Simulation summary

According to r2SCAN meta-GGA, CuRh2Fe (P4/mmm, tetragonal) has a V/N of 13.0 Å^3/atom.
According to r2SCAN meta-GGA, In3Cu8Zr (R3m, rhombohedral) has a V/N of 14.6 Å^3/atom.
According to r2SCAN+rVV10, C2H5NO (R3c, rhombohedral) has a V/N of 8.7 Å^3/atom. Experiment gives it a volume of 9.65 Å³/atom (diffraction).
At the r2SCAN meta-GGA level, Ga9Pd2La3 (Immm, orthorhombic) shows a V/N of 19.7 Å^3/atom.
According to r2SCAN meta-GGA, La4MnZn (C2/m) has a V/N of 30.3 Å^3/atom.
According to r2SCAN+U, CrCaF5 (P2_12_12_1, orthorhombic) has a V/N of 12.8 Å^3/atom. Measurements on CrCaF5 (C2/c) find a volume of 14.11 Å³/atom (diffraction).
According to r2SCAN meta-GGA, ZnCrTa (R-3m, rhombohedral) has a V/N of 14.4 Å^3/atom.
At the r2SCAN meta-GGA level, Ir3Rh2Co2 (C2/m, monoclinic) shows a V/N of 13.2 Å^3/atom.
At the r2SCAN meta-GGA level, InCuTi2 (P4/mmm, tetragonal) shows a V/N of 16.7 Å^3/atom.
At the r2SCAN meta-GGA level, CuAc4O7 (C2/m, monoclinic) shows a V/N of 16.8 Å^3/atom.
According to r2SCAN meta-GGA, Al8Ti (I4/mmm, tetragonal) has a V/N of 15.9 Å^3/atom.
According to r2SCAN+rVV10, Bi4PtPd3Sr2 (P-4m2, tetragonal) has a V/N of 25.2 Å^3/atom.
At the r2SCAN+rVV10 level, HgCu2K2Br6 (C2/m, monoclinic) shows a V/N of 29.8 Å^3/atom.
At the r2SCAN+rVV10 level, BaGa2Br8 (P2/c) shows a V/N of 34.8 Å^3/atom.
According to r2SCAN+U, PbCoSe2O8 (C2/m, monoclinic) has a V/N of 14.4 Å^3/atom.
According to r2SCAN meta-GGA, Ac6MoO12 (R-3) has a V/N of 17.6 Å^3/atom.
According to r2SCAN+U, HfNpSrO6 (P-31c, trigonal) has a V/N of 15.6 Å^3/atom.
At the r2SCAN meta-GGA level, Sr2RhPd3As4 (P-4m2) shows a V/N of 19.7 Å^3/atom.
At the r2SCAN meta-GGA level, PtHfMg (P4/nmm, tetragonal) shows a V/N of 18.8 Å^3/atom.
According to r2SCAN+rVV10, AlPSe4 (C2/c, monoclinic) has a V/N of 28.0 Å^3/atom.
According to r2SCAN meta-GGA, Rb5Ni2O4 (P-1) has a V/N of 22.6 Å^3/atom.
At the r2SCAN meta-GGA level, NpYSr2O6 (P2_1/c, monoclinic) shows a V/N of 15.2 Å^3/atom.
According to r2SCAN meta-GGA, Cs2As2O5 (P1) has a V/N of 20.6 Å^3/atom.
At the r2SCAN+rVV10 level, AgLaCaTe2Se (Cmcm, orthorhombic) shows a V/N of 29.1 Å^3/atom.